Simulation summary

| Compound | Space group | Functional | Volume per atom [Å³/atom] | expt. |
|---|---|---|---|---|
| BaNb3O6 | R32 | r²SCAN | 15 | BaNb3O6 (R3m): volume 13.19 Å³/atom (diffraction) |
| NiHg4 | Im-3m | r2SCAN+rVV10 | 22 | - |
| Nb4CoAl7 | P-3m1 | r²SCAN | 15 | - |
| Cu2MgSiTe3S | Cm | r2SCAN+rVV10 | 25 | - |
| Pd2Ag | I4/mmm | r²SCAN | 16 | - |
| Mg2FeCo5As2 | P4/mbm | r²SCAN | 13 | - |
| molybdite (molybdic oxide) | - | HSE06+D3 | 13 | volume 12.69 Å³/atom (diffraction) |
| MoB2O6 | P-1 | r²SCAN | 14 | - |
| LiBiO2(OH)2 | C2/m | r2SCAN+rVV10 | 10 | - |
| Pr3NiCl3 | I4132 | r2SCAN+rVV10 | 28 | - |
| ZnHfN2 | P3m1 | HSEsol | 12 | - |
| monoclinic gallium sesquisulfide | - | HSE | 22 | volume 21.34 Å³/atom (294 K, diffraction) |
| (C2F4)5(C2IF3) | P1 | rev-vdW-DF2 | 15 | - |
| Sn(SO4)2 | P21/c | HSE | 14 | - |
| ordered Ga0.5Al0.5P | P-4m2 | r²SCAN | 20 | - |
| BaAgTeF | R-3m | r2SCAN+rVV10 | 27 | - |
| Ta6Au5C4 | R-3m | r²SCAN | 14 | - |
| Y2Zr7P10 | C2/m | r²SCAN | 20 | - |
| monoclinic Sr2CdWO6 | - | r²SCAN | 14 | - |
| Mg12C15H16Cl24 | P3 | r²SCAN | 17 | - |
| Ta4PtZn2 | Cmmm | r²SCAN | 16 | - |
| AlSiAsO6 | P42nm | r2SCAN+rVV10 | 8 | - |
| LiZr2Ta2C3O2 | P2/m | r²SCAN | 12 | - |
| Rb2Ba2Te3 | I213 | r2SCAN+rVV10 | 41 | - |
| ZrCuHg | Pnma | r²SCAN | 18 | - |
| InRe3N6 | P6322 | r²SCAN | 12 | - |
| CdSiN2 | I-42d | r²SCAN | 12 | - |
| Lu6Os7Ga16 | Fm-3m | r²SCAN | 17 | - |
| HfGeSi | Cmcm | GGA-PBEsol | 17 | - |
| SrCaSi | Pnma | GGA-PBEsol | 29 | volume 30.63 Å³/atom (diffraction) |
| RhPO4 | C2/m | r²SCAN | 11 | - |
| Rb2SnTe3 | P-1 | r2SCAN+rVV10 | 42 | - |